BiSbSTe2 (R3m), P substituting for S, 1 in 7 by PBE+D3(BJ) -> unit-cell edge length a 4.175 Å, c 29.04 Å, average bond length at the dopant site (6 nearest neighbors) 2.878 Å, change in cell volume per atom -0.762 %
Y2ScTl9 (P-3m1) by PBEsol -> DOS within ~0.4 eV of E_F 0.514 states/eV per atom
hexagonal graphite (C), freestanding sheet, N = 5 layers by rVV10 (remark: doubtful) -> cleaving energy 0.55 J m⁻²
In2GaSb3(11-20) surface (P3m1), 4.5 Å thick layer by PBEsol -> specific surface energy 0.39 J m⁻²
Mn2Au5 (C2/m) by PBEsol -> DOS within ~0.2 eV of E_F 0.345 states/eV per atom, degree of spin polarisation around E_F -13.44 %, maximum site-projected spin moment 3.809 μB
SnSSe (P-3m1) by HSE06 -> calculated maximum gap around the Fermi energy 1.475 eV, calculated energy of the lowest unoccupied state relative to the highest occupied state 1.475 eV; vs experiment: SnSSe (alloy, P-3m1): band gap = 1.59 eV (nanostructure, diffuse reflectance)
WMo3Se8 (Pmm2), neutral Se-on-Mo antisite (site 1 of 3), 24-atom cell by HSE06 -> calculated maximum gap around the Fermi energy 0.332 eV, calculated energy of the lowest unoccupied state relative to the highest occupied state 0.000 eV
CrP(11-20) surface (P6_3/mmc), 6.0 Å thick layer by LDA (remark: doubtful) -> calculated bandgap 0.00 eV
Sc4AlN5(010) surface (Immm), 4.4 Å thick layer by RPBE (remark: doubtful: it includes the strain energy of another functional's geometry) -> specific surface energy 0.96 J m⁻²
C54 TiGe2 (Fddd) by PBEsol -> volume 15.5 Å3/atom; vs experiment: volume = 15.97 Å³/atom (diffraction)
WMoTe4 (Pmn21), sheet, 2 layers by rVV10 -> vacuum work function 4.58 eV
kieserite-type MgH2SeO5 (C2/c), S substituting for Se, 1 in 4 by PBE -> unit-cell edge length a 6.947 Å, lattice parameter b 8.207 Å, c 7.717 Å, average bond length at the dopant site (4 nearest neighbors) 1.490 Å, change in cell volume per atom -2.143 %